Calculated properties

Crystal	Symmetry	Case	Method	Remark	Mean atomic volume [A^3/atom]	experimental value
AgIn2PSe2	I-4m2	+0.5% biaxial strain in the (001) plane	DFT-r2SCAN	-	27	-
Ti2CuAl	Pmmm	-	DFT-r2SCAN	-	15	-
indium phosphide (InP)	P4_2/mnm	-	GFN1-xTB (tight binding)	-	28	InP (F-43m): volume = 25.41 Å³/atom (diffraction)
Sr5CaAs4P2	Amm2	-	TM	-	29	-
chalcopyrite MgSiP2	I-42d	at 1.5 GPa	PET-OMAD-S (machine-learned potential)	-	20	MgSiP2 (I-42d) at ambient pressure: volume = 20.65 Å³/atom (diffraction)
Ag2SiSe3	Imm2	-	DFT (LDA)	-	23	-
CsRbHfCl4Br2	I-4m2	-	DFT-PBEsol	-	31	-
barium nickelate (BaNiO3)	P6_3mc	+1% biaxial strain in the (0001) plane	PET-OMat-S (machine-learned potential)	-	14	unstrained BaNiO3 (P63mc): volume = 13.20 Å³/atom (diffraction)
MgAu2F8	C2/m	-1.5% biaxial strain in the (001) plane	rVV10	-	14	unstrained MgAu2F8 (P21/c): volume = 14.02 Å³/atom (diffraction)
Ba3GeO	Pm-3m	-	vdW-DF3-opt1	-	30	-
Ag2CdGeTe4	I-42m	-	DFT-r2SCAN	-	32	-
SrMgZnN2	I4mm	-	HSE12s	-	16	-
FrK2I2Br	Cm	-	DFT-PBEsol	-	45	-
Sr2CoZnO2Se2	P3m1	-1% uniaxial strain along [11-20]	DFT-r2SCAN	not the ground state	20	-
K3HCl2	P-3m1	-1.5% uniaxial strain along [11-20]	DFT (LDA)	-	25	-
LaPdSn	P63/mmc	-	DFT-HSE06	-	25	-